Simulation summary

| Formula | Space group | Functional | Result | measured |
|---|---|---|---|---|
| WRh5Al4 | P4/mmm | DFT-r2SCAN | density 9.955 g/cm³; mean distance to the nearest neighbour 2.574 Å; lattice constant a 2.909 Å; lattice constant c 15.89 Å; mean distance from the Rh site to its 8 nearest neighbours 2.601 Å | - |
| BiF3 | Cmcm | vdW-DF-C09 | volume 13.5 Å³/atom | BiF3 (Fm-3m): volume 12.10 Å³/atom (295 K, diffraction) |